How well do first-principles methods describe C18H10F2N2O4 (P21/c)?

### Volume
| source | value | notes |
|---|---|---|
| rVV10 | 9.73 Å³/atom | calculated |
| r2SCAN+D3(BJ) | 9.588 Å³/atom | calculated |
| r2SCAN+rVV10 | 9.63 Å³/atom | calculated |
| SCAN+rVV10 | 9.175 Å³/atom | calculated |
| lab | 10.41 Å³/atom | 293 K, diffraction |